We ran RPBE on the (0001) facet of hexagonal DyPtAs (dysprosium platinum arsenide) in P6<sub>3</sub>/mmc, no. 194 and found that its adsorption energy of whole N2 in RPBE is -0.61 eV. We ran LDA on Al3InAs4 on Al3GaAs2Sb2 at +1% strain, anion first (remark: positive if it keeps its carrier in the second material) and found that its valence band offset is 0.384 eV and its conduction band offset is 0.189 eV. We ran r2SCAN (on a learned potential's structures, which DFT didn't relax again where its forces were small, with any size correction from that potential's own relaxations) on tetragonal Na<sub>3</sub>NO<sub>4</sub> in P-42<sub>1</sub>c, no. 114 (ion: Na, by: vacancy, directions: 1) and found that its migration barrier for Na by vacancies is 0.06 eV. We ran HSE06 on tetragonal ordered Cs<sub>0.2</sub>K<sub>0.8</sub>F in I4/m, no. 87 and found that its calculated band gap is 7.28 eV. We ran r²SCAN on MoS2: monolayer MoS2 with 1 Ni and 3 O added, structure 9f0165 and found that its energy from the start is -4.80 eV. When monoclinic Ba<sub>4</sub>Pd<sub>11</sub>Cd<sub>2</sub>H<sub>2</sub> (barium palladium cadmium hydride) in C2/m, no. 12 is calculated with r²SCAN, the density is 8.58 g/cm³, the energy above competing phases is 42 meV/atom, the cohesive energy is 3.67 eV/atom and the states at Fermi level is 0.18 per eV per atom. When tetragonal intermetallic V<sub>8</sub>Pt in I4/mmm, no. 139 is calculated with PBE, the density is 8.17 g/cm³, the energy above competing phases is -11 meV/atom, the cohesive energy is 5.60 eV/atom and the states at Fermi level is 1.04 per eV per atom. We ran r2SCAN with spin-orbit coupling on monoclinic Tl<sub>2</sub>AlTeI<sub>3</sub> in P2<sub>1</sub>, no. 4 and found that its spin splitting at the valence edge in r2SCAN is 50 meV, its Rashba coefficient of the valence edge in r2SCAN is 0.36 eV Å, its share of the valence edge's spins on one axis in r2SCAN is 89 %, its overall share of the valence edge's spins on one axis in r2SCAN is 87 % and its spin splitting at the conduction edge in r2SCAN is 31 meV. We ran r²SCAN on Zr2Pt2GaAs in I-42d and found that its calculated least direct gap is 1.27 eV. When the (001) facet of orthorhombic NaCa<sub>2</sub>Cu<sub>2</sub>Si<sub>2</sub> (sodium calcium copper silicide) in Immm, no. 71 is calculated with r²SCAN, the surface energy is 0.56 J/m². When the (001) tetragonal intermetallic Ti<sub>2</sub>Ta surface in I4/mmm, no. 139 is calculated with PBE, the work function is 3.24 eV. We ran r²SCAN on Zr2TcOs in Fm-3m and found that its formation energy is -0.56 eV per atom. We ran r²SCAN on monoclinic La<sub>2</sub>C<sub>2</sub>Te in C2/m, no. 12 and found that its density is 6.00 g/cm³, its energy above competing phases is -74 meV/atom, its cohesive energy is 6.07 eV/atom and its states at Fermi level is 0.39 per eV per atom. When TaSn2 in Fddd is calculated with r²SCAN, the volume is 22.4 Å³ per atom. When TaSn2 (Fddd) is measured, the volume is 22.04 Å³/atom (diffraction). We ran r2SCAN+rVV10 on the (310) CsCl-type LiMg surface and found that its work function is 3.32 eV. We ran HSE06+D3 on tetragonal TlPb<sub>2</sub>O<sub>2</sub>Br in P4/nmm, no. 129 and found that its calculated least direct gap is 1.49 eV, its density is 8.84 g/cm³ and its energy above competing phases is 50 meV/atom. We ran PBEsol against the same mixture on trigonal InTiAsO<sub>6</sub> in P312, no. 149 (compare: mixture) and found that its energy in PBEsol above the mixture of its competing phases is 13 meV per atom. When ScPdAs in P63mc is calculated with r2SCAN+rVV10, the volume is 17.5 Å³ per atom. When Al2O3: α-Al2O3 with 1 Cl and 1 N added, and 3 O removed, structure a83b89 is calculated with r²SCAN, the energy from the start is -0.26 eV. When Si: silicon with 2 O and 1 Si added, structure 83f8b1 is calculated with PBEsol, the energy from the start is -0.35 eV. We ran PBEsol Born-Oppenheimer dynamics on the Zn PKA in GaP (ε = −2.5%) and found that its displacement threshold is 6.58 eV. We ran r2SCAN+rVV10 on tetragonal Rb<sub>5</sub>H<sub>4</sub>Cl in P4/m, no. 83 and found that its formation energy is -0.65 eV per atom. When hexagonal Gd<sub>2</sub>Fe<sub>2</sub>I (gadolinium iron iodide) in P-6m2, no. 187 (face: (0 0 1)) is calculated with r2SCAN, with faces that PET-OMat relaxed and DFT didn't, the formation energy of a 5 nm particle, from slabs that a learned potential alone relaxed is -0.374 eV per atom. We ran r²SCAN on the (100) triclinic TaSbO<sub>5</sub> surface in P-1, no. 2 and found that its ionization potential is 6.91 eV. We ran r2SCAN+D4 on 2H-MoTe2 in P63/mmc and found that its formation energy is -0.31 eV per atom. Experimentally, MoTe2 (P21/m) has a formation enthalpy of -84 kJ/mol (powder, 298.15 K, quoted from O'Hare and Hope). When monoclinic Pt<sub>3</sub>B (platinum boride) in C2/m, no. 12 is calculated with r²SCAN, the calculated band gap is 0.00 eV. We ran HSE06 on tetragonal ordered NaBa<sub>0.5</sub>Sr<sub>0.5</sub>As in P4/nmm, no. 129 and found that its calculated band gap is 1.04 eV. When trigonal HfCu<sub>2</sub>As<sub>2</sub> (hafnium copper arsenide) in P-3m1, no. 164 is calculated with r2SCAN+rVV10, the formation energy is -0.50 eV per atom. We ran r2SCAN+rVV10 on orthorhombic CsSn<sub>2</sub>O<sub>2</sub>F<sub>5</sub> in Cmmm, no. 65 and found that its formation energy is -2.56 eV per atom. We ran r²SCAN on hexagonal NdCuO<sub>2</sub> (neodymium copper oxide) in P6<sub>3</sub>/mmc, no. 194 and found that its density is 5.78 g/cm³ and its energy above competing phases is 38 meV/atom. When fourfold-coordinated vacancy next to Sn and Nb in polar HfO<sub>2</sub> at Δμ(O) = −3 eV is calculated with r2SCAN (Freysoldt), the depth of the first electron is 2.87 eV, the optical depth of the first electron is 4.17 eV, the correlation energy U is -0.337 eV and the binding energy is -0.192 eV. We ran PBEsol on ZrO2: monoclinic ZrO2 with 2 O, 1 Si and 1 H added, and 1 Zr removed, in charge state −1, structure e9d1ff and found that its energy from the start is 0.16 eV.